Calculated properties

| compound | space group | case | functional | result | experiment |
|---|---|---|---|---|---|
| Li5TaO5 | C2/m, monoclinic | - | CAM-B3LYP | calculated band gap 8.63 eV | - |
| ZnAlAsO | Pca2_1, orthorhombic | - | DFT-r2SCAN | calculated band gap 1.09 eV | - |
| RbMgRhH6 | F-43m, cubic | - | DFT-PBEsol | volume 11.2 Å³ per atom | - |
| CsMgCuSe2 | Cmme, orthorhombic | - | DFT-PBEsol | shear modulus (Hill average) 11.33 GPa; Young's modulus (Hill average) 29.07 GPa; Poisson's ratio (Hill average) 0.283; longitudinal speed of sound in a polycrystal 2.872 km/s; transverse speed of sound in a polycrystal 1.580 km/s | - |
| CoAsS4 | C2/m, monoclinic | - | r2SCAN+rVV10 | density 3.999 g/cm³; mean distance to the nearest neighbour 2.268 Å; lattice constant a 11.43 Å; lattice constant b 3.346 Å; lattice constant c 5.780 Å; β of the conventional cell 100.1 ° | - |
| cubic ScN | - | biaxially strained by -3% in the (110) plane | LAK | energy relative to the unstrained cell 35.88 meV/atom; mean in-plane stress, positive in tension -16.87 GPa | - |
| Cu3Au-type Pt3In | - | - | DFT-PBEsol | volume 15.9 Å³ per atom | volume 15.86 Å³/atom (diffraction) |
| Pb3CdSSe3 | Cm, monoclinic | - | DFT-PBEsol | bulk modulus 57 GPa | - |